{"compound": "CsRbCl2", "space_group": "P4/mmm", "method": "r2SCAN+rVV10", "static k value": 6.6}
{"compound": "Ni3O4", "space_group": "Cmmm", "method": "PBE+U", "formation energy [eV per atom]": -0.96}
{"compound": "trigonal Zr3Te4Cl4", "space_group": "P3m1", "method": "r2SCAN+D4", "mass per unit volume [g/cm^3]": 4.48, "energy relative to the most stable decomposition products [meV/atom]": 167}
{"compound": "tetragonal FeF4", "space_group": "I4/m", "method": "r2SCAN+U", "volume per atom [A^3/atom]": 14.1}
{"compound": "tetragonal BeSiN2", "space_group": "P-4m2", "method": "DFT-PBE", "volume per atom [A^3/atom]": 8.4, "experimental value": "BeSiN2 (Pna21): volume = 8.36 Å³/atom (diffraction)"}
{"compound": "tetragonal GeS2", "space_group": "I-42d", "method": "DD-r2SCANH with spin-orbit coupling", "calculated bandgap energy [eV]": 4.02, "experimental value": "GeS2 (amorphous): optical gap = 3.2 eV (298 K, approximate)"}
{"compound": "tetragonal Eu4MnS5", "space_group": "I4", "method": "DFT-PBE", "site magnetic moment (max.) [μ_B]": 6.67, "μ_0M_s [T]": 1.13, "abs((N_↑ − N_↓)/(N_↑ + N_↓)) at E_F [%]": 100, "magnetic energy difference ΔE = E_other − E_FM (lowest-energy other order) [meV per magnetic atom]": -66}
{"compound": "tetragonal Na2S", "space_group": "I41/acd", "method": "DFT-r2SCAN", "magnetization M [μB/atom]": 0.00}